First-principles data

With hybrid DFT (HSE06), we obtain for MgAl6GeP8 in Pmn21 a computed energy gap of 2.1 eV.

Calculations on triclinic Al7Ti7GeBO28 in P1, no. 1 (spin polarisation off) with hybrid DFT (HSE06) yield a computed energy gap of 5.2 eV.

With hybrid DFT (HSE06), we obtain for KNaSr2Ti2Ta2N8 in P4mm a computed energy gap of 1.3 eV.

Calculations on trigonal neodymia (Nd2O3) in P-3m1, no. 164 with hybrid DFT (HSE06) (remark: 4f levels left out) yield a computed energy gap of 5.3 eV. Experimentally, it has a band gap of 4.6 eV.

With HSE06+D3, we obtain for monoclinic ThSnO4 in P2/c, no. 13 a computed energy gap of 4.9 eV.

With DFT (r2SCAN), we obtain for tetragonal Hf2NbSi2 in P4/mbm, no. 127 a computed energy gap of 0.0 eV.

Calculations on trigonal MgAs2O6 in P-31m, no. 162 with hybrid DFT (HSE06) yield a computed energy gap of 5.5 eV.

Calculations on orthorhombic La2ZrO5 in Pnma, no. 62 with DFT (r2SCAN) yield a computed energy gap of 4.6 eV.

With DD-r2SCANH with spin-orbit coupling, we obtain for monoclinic Y3W2SbO12 in Pc, no. 7 a computed energy gap of 3.3 eV.

Calculations on rhombohedral Sr3Mn2O8 in R-3m, no. 166 with hybrid DFT (HSE06) yield a computed energy gap of 3.6 eV.

With r2SCANh, we obtain for tetragonal Be15Tl2Ge15P32 in P-4, no. 81 a computed energy gap of 1.5 eV.

With r2SCAN+U, we obtain for Ti23RuO48 in Cm a computed energy gap of 0.7 eV.

Calculations on monoclinic Ca3UO4(CO3)2 in P2_1/c, no. 14 with hybrid DFT (HSE06) yield a computed energy gap of 3.8 eV.

Calculations on Na4Fe3Ge3O12Cl in P-43n with r2SCAN+U+rVV10 yield a computed energy gap of 3.6 eV.

Calculations on orthorhombic Co2CrN3 in Imm2, no. 44 with DFT (r2SCAN) yield a computed energy gap of 0.0 eV.

With hybrid DFT (HSE06), we obtain for monoclinic ScAl7N8 in Cm, no. 8 a computed energy gap of 5.3 eV.

Calculations on monoclinic Cd16Zn15InNTe31 in Cm, no. 8 with HSEsol yield a computed energy gap of 1.4 eV.

With hybrid DFT (HSE06), we obtain for triclinic Ba5Ru9O28 in P1, no. 1 a computed energy gap of 1.9 eV.

With hybrid DFT (HSE06), we obtain for TlBi7In3IrTa4O28 in P1 a computed energy gap of 1.5 eV.

With hybrid DFT (HSE06), we obtain for defect chalcopyrite mercury thiogallate a computed energy gap of 2.7 eV. In the lab, it shows a band gap of 2.79 eV.

With hybrid DFT (HSE06), we obtain for monoclinic Mg2ZnBeTe4 in Pc, no. 7 a computed energy gap of 3.2 eV.

With hybrid DFT (HSE06), we obtain for monoclinic scandium vanadate (ScVO4) in P2/c, no. 13 a computed energy gap of 3.4 eV. Experimentally, ScVO4 (I41/amd) has an optical gap of 3.49 eV (77 K, lowest band of the luminescence excitation spectrum).

Calculations on hexagonal Ca3SnO in P6_3/mmc, no. 194 with hybrid DFT (HSE06) yield a computed energy gap of 1.0 eV.

With hybrid DFT (HSE06), we obtain for cubic cobalt monoxide in Fm-3m, no. 225 a computed energy gap of 3.5 eV.

With hybrid DFT (HSE06), we obtain for tetragonal CdIn2GeN4 in I-42m, no. 121 a computed energy gap of 1.2 eV.

With GW (G0W0 from r2SCAN), we obtain for calcium-ferrite-type CaGa2O4 (start: r²SCAN) a computed energy gap of 5.7 eV.

With hybrid DFT (HSE06), we obtain for rhombohedral InGa3(BO3)4 in R32, no. 155 a computed energy gap of 4.5 eV.

With hybrid DFT (HSE06), we obtain for orthorhombic ZrTiSi4(BH4)8F16 in C222, no. 21 a computed energy gap of 5.5 eV.

With r2SCAN+U, we obtain for triclinic copper titanate (CuTiO3) in P-1, no. 2 a computed energy gap of 1.9 eV.

With r2SCAN+rVV10, we obtain for orthorhombic SbAsPCl13 in Cmc2_1, no. 36 a computed energy gap of 2.3 eV.

With hybrid DFT (HSE06), we obtain for tetragonal aluminium phosphide (AlP) in P4/nmm, no. 129 a computed energy gap of 1.2 eV. In the lab, AlP (F-43m) shows a band gap of 2.45 eV (300 K, indirect).

Calculations on rhombohedral magnesium cyanamide (MgCN2) in R-3m, no. 166 with r2SCAN0 yield a computed energy gap of 6.2 eV.